Simulation summary

## Li₂CN₂ in I4/mmm, tetragonal, +2% uniaxial strain along [001]
HSE06@PBE results
computed smallest direct gap: 4.875 eV

## zinc-blende ZnS in F-43m, +2.4% biaxial strain in the (001) plane, other dimensions held
DFT-PBEsol results
hole effective mass m_h* harmonically averaged over directions: 0.344 m₀
strain energy: 9.226 meV/atom
experimental value: unstrained ZnS (zincblende, F-43m): hole mass = 0.59 m_e (300 K)

## Mg2C in Fm-3m
PBE0@PBE results
computed smallest direct gap: 2.827 eV

## LiBeSb in P4/nmm
DFT-PBEsol results
elastic tensor component C13: 19.17 GPa
elastic tensor component C33: 61.21 GPa
elastic tensor component C44: 23.68 GPa
Hill-averaged Poisson ratio: 0.271
longitudinal wave speed c_L in a polycrystal: 4.109 km/s
S-wave velocity of the polycrystalline material: 2.304 km/s

## Co₂IrMo in P4/mmm, tetragonal, on the lattice of TaIrCo2
DFT-PBE results
net magnetization: 0.22 μB/atom

## Mg₄SrBaSb₄ in C2/m, monoclinic
DFT (LDA) results
remark: doubtful: it includes the strain energy of another functional's geometry
mixing energy relative to BaMg₂Sb₂ and SrMg₂Sb₂ in the P3̄m1 structure: 4.534 meV/atom

## C in R3̄m, rhombohedral, -1.2% biaxial strain in the (0001) plane
DFT (LDA) results
average volume per atom: 8.6 Å³ per atom
experimental value: unstrained C (Fd-3m): volume = 5.67 Å³/atom (diffraction)

## hcp Mg in P63/mmc, at 2 GPa
LAK results
avg. Fermi velocity v_F: 10.43 10⁵ m/s

## hcp Sc
DFT-PBEsol results
basal-plane resistivity due to electron-phonon scattering at room temperature: 62.53 μΩ-cm
phonon-limited resistivity along the c axis at room temperature: 24.68 μΩ-cm
dimensionless electron–phonon coupling λ_el-ph: 0.503
electron mean free path at room temperature: 2.277 nm
experimental value: resistivity = 70.9 μΩ cm (in the basal plane, 295 K, handbook value), resistivity = 28.69 μΩ cm (hcp (α), single crystal, along c, 298 K)

## rock-salt SrSe in Fm-3m
rSCAN results
computed electronic band gap: 2.61 eV
experimental value: band gap = 3.81 eV (NaCl structure, 2 K, indirect, X-Gamma)

## GaInN₂ in R3m, rhombohedral, on the lattice of InAlN2
DFT-PBEsol results
hole effective mass m_h* harmonically averaged over directions: 0.138 m₀

## gamma-MoC, +1.5% uniaxial strain along [11-20], other dimensions held
PET-OMat-S (machine-learned potential) results
strain energy: 4.139 meV/atom
axial stress under uniaxial loading (tensile positive): 8.571 GPa